First-principles data

VSbO$_{4}$ (vanadium antimonate) (space group #141) by HSE06 → calculated smallest direct band-gap energy E$_{g}$,dir 2.33 eV, calculated band gap with SOC 2.30 eV
Mg5Al6O14 (space group P-1) by HSE06 → calculated smallest direct band-gap energy E$_{g}$,dir 6.67 eV
SrWO$_{4}$ (strontium tungstate) (space group #141) by HSE06 → calculated smallest direct band-gap energy E$_{g}$,dir 6.13 eV
BaThV2O6 (space group P21/m) by r²SCAN+U → calculated smallest direct band-gap energy E$_{g}$,dir 0.99 eV
zinc-blende GaP (space group F-43m) by HSE06+D3 → calculated smallest direct band-gap energy E$_{g}$,dir 3.03 eV, density ρ 4.24 g/cm^3, E$_{compound}$ − E$_{competing}$ phases -406 meV atom⁻¹; vs measured: smallest direct gap 2.77 eV (E0 transition), density 4.1297 g/cm³ (single crystal, 300 K)
Al$_{6}$Ni$_{5}$O$_{14}$ (space group #12) by HSE06 → calculated smallest direct band-gap energy E$_{g}$,dir 4.95 eV
Pd$_{2}$Sr$_{3}$BaO$_{6}$ (space group #25) by HSE06 → calculated smallest direct band-gap energy E$_{g}$,dir 2.26 eV
Cd$_{2}$SbAs (space group #14) by HSE06 → calculated smallest direct band-gap energy E$_{g}$,dir 0.76 eV
Zn2HfMo4N8 (space group P2/m) by HSE06 → calculated smallest direct band-gap energy E$_{g}$,dir 1.25 eV
Pt$_{2}$CuCaO$_{6}$ (space group #65) by r²SCAN+U → calculated smallest direct band-gap energy E$_{g}$,dir 0.94 eV
ScOF (scandium oxyfluoride) (space group #11) by HSE06 → calculated smallest direct band-gap energy E$_{g}$,dir 6.43 eV
PbSiF$_{6}$ (lead fluosilicate) (space group #2) by HSE06 → calculated smallest direct band-gap energy E$_{g}$,dir 7.74 eV, calculated band gap with SOC 6.89 eV
Cs2CdGeSe4 (space group C2/c) by HSE06 → calculated smallest direct band-gap energy E$_{g}$,dir 1.97 eV
CdSiSb2 (space group I-42d) by HSE06 → calculated smallest direct band-gap energy E$_{g}$,dir 0.85 eV, calculated band gap with SOC 0.69 eV
CsGaP2 (space group P212121) by HSE06 → calculated smallest direct band-gap energy E$_{g}$,dir 2.71 eV
YGdH$_{2}$O$_{2}$ (space group #115) by HSE06 → calculated smallest direct band-gap energy E$_{g}$,dir 4.97 eV, calculated band gap with SOC 4.69 eV
LiGa6Si (space group Imm2) by HSE06 → calculated smallest direct band-gap energy E$_{g}$,dir 1.26 eV
zinc blende scandium mononitride (space group #216) by HSE06 → calculated smallest direct band-gap energy E$_{g}$,dir 3.65 eV, density ρ 3.40 g/cm^3, E$_{compound}$ − E$_{competing}$ phases 346 meV atom⁻¹; vs measured: ScN (phase not stated): density 4.21 g/cm³ (theoretical density, cubic); ScN (rock-salt, Fm-3m): smallest direct gap 2.1 eV
NbTiHgLiO$_{6}$ (space group #7) by HSE06 → calculated smallest direct band-gap energy E$_{g}$,dir 3.49 eV, calculated band gap with SOC 3.45 eV, density ρ 6.53 g/cm^3, E$_{compound}$ − E$_{competing}$ phases 87 meV atom⁻¹
TiCs$_{4}$SiAs$_{4}$ (space group #23) by HSE06 → calculated smallest direct band-gap energy E$_{g}$,dir 1.38 eV
YLuN$_{2}$ (space group #166) by HSE06 → calculated smallest direct band-gap energy E$_{g}$,dir 1.57 eV
Be$_{3}$P$_{2}$ (beryllium phosphide) (space group #113) by HSE06 → calculated smallest direct band-gap energy E$_{g}$,dir 0.41 eV
GaInSrO$_{4}$ (space group #62) by HSE06 → calculated smallest direct band-gap energy E$_{g}$,dir 4.00 eV, calculated band gap with SOC 3.83 eV
K$_{2}$GeO$_{3}$ (potassium metagermanate) (space group #36) by r²SCAN0 → calculated smallest direct band-gap energy E$_{g}$,dir 6.18 eV, density ρ 3.09 g/cm^3; vs measured: K2GeO3 (phase not stated): density 3.4 g/cm³ (294.65 K)
Na2Hf3O6(O2) (space group C2/m) by HSE06 → calculated smallest direct band-gap energy E$_{g}$,dir 4.21 eV, density ρ 5.78 g/cm^3
ScSb3Te6 (space group R-3m) by HSE06+D3 → calculated smallest direct band-gap energy E$_{g}$,dir 0.73 eV, density ρ 6.53 g/cm^3, E$_{compound}$ − E$_{competing}$ phases 11 meV atom⁻¹
orthorhombic barium disilicide (space group #62) by HSE06 → calculated smallest direct band-gap energy E$_{g}$,dir 1.37 eV, calculated band gap with SOC 1.25 eV, density ρ 3.68 g/cm^3, E$_{compound}$ − E$_{competing}$ phases -23 meV atom⁻¹; vs measured: band gap 1.3 eV (orthorhombic BaSi2 type, 300 K, indirect), density 3.68 g/cm³ (orthorhombic BaSi2 type); BaSi2 (Pnma): smallest direct gap 1.39 eV (film, 500 nm, 295 K, direct absorption edge from photocurrent spectrum)
CuZn2Sb2O8 (space group C2/m) by HSE06 → calculated smallest direct band-gap energy E$_{g}$,dir 2.58 eV
alpha-tin(II) sulfide (space group #62) by HSE06 → calculated smallest direct band-gap energy E$_{g}$,dir 1.48 eV; vs measured: smallest direct gap 1.3 eV (orthorhombic, approximate)
SnAl$_{2}$Se (space group #122) by HSE06 → calculated smallest direct band-gap energy E$_{g}$,dir 1.61 eV
LuTe$_{2}$ (space group #12) by HSE06 → calculated smallest direct band-gap energy E$_{g}$,dir 1.38 eV
In$_{5}$CuTe$_{8}$ (space group #119) by HSE06 → calculated smallest direct band-gap energy E$_{g}$,dir 0.94 eV; vs measured: In5CuTe8 (alloy, I-42m): band gap 0.94 eV (UV-vis absorption)